crystal; space group; case; theory; remark; volume [Å³ per atom]; experiment
Pt₃Se₄Te₂; C2/m; -; PET-MAD-S 1.6 (machine-learned potential); -; 24.0; -
double perovskite Ba₂CoMoO₆; -; (001) biaxial strain, ε = -1%; r²SCAN; doubtful: the cells may differ in a second way, such as a distortion that only some of them made, so their differences needn't come from the stated change; 13.2; unstrained Ba2CoMoO6 (Fm-3m): volume = 13.22 Å³/atom (diffraction)
HfTiO₄; Cmmm; -; SevenNet-0 (machine-learned potential); -; 11.7; -
Ga₂NAs; P3m1; -; MACE-MPA-0 (machine-learned potential); -; 17.3; -
trigonal Te; -; -; PBE+D3(BJ); -; 32.1; volume = 33.77 Å³/atom (diffraction)
B2 CuZr; -; [110] axis strained uniaxially by -0.8%; GGA-PBEsol; -; 16.7; -
Si₂GeO₆; C222; [100] axis strained uniaxially by -0.8%; rigid-ion Morse (force field); -; 14.8; -
WS₂; P6₃/mmc; (0001) biaxial strain, ε = +3%; GFN1-xTB (tight binding); -; 17.9; unstrained WS2 (P63/mmc): volume = 17.68 Å³/atom (diffraction)
beta-LiVAsO₅; -; [100] axis strained uniaxially by -0.75%; GGA-PBE; -; 11.8; unstrained LiVAsO5 (Pnma): volume = 11.39 Å³/atom (diffraction)
Fe₄Co₃Ni; Cmmm; (001) biaxial strain, ε = -1%; MEAM (force field); -; 11.5; -
CoNiGe₄; R3̄m; [0001] axis strained uniaxially by +0.5%; SevenNet-l3i5 (machine-learned potential); -; 15.0; -
Sn₂F₃I; Cmcm; -; LDA; -; 20.8; volume = 22.97 Å³/atom (diffraction)
TiSe; P63/mmc; -1.2% biaxial strain in the (0001) plane; r2SCAN+rVV10; -; 16.7; unstrained TiSe (P63/mmc): volume = 17.06 Å³/atom (diffraction)
GaB₂N₂As; P3m1; 2.5 GPa; GGA-PBE; -; 10.5; -
NiSe; Fm-3m; +0.5% biaxial strain in the (001) plane; PET-OMAD-S (machine-learned potential); -; 14.8; unstrained NiSe (P63/mmc): volume = 15.55 Å³/atom (diffraction)
Na2InAlCl6; P4/mmm; -; PET-MAD-S 1.6 (machine-learned potential); -; 27.4; -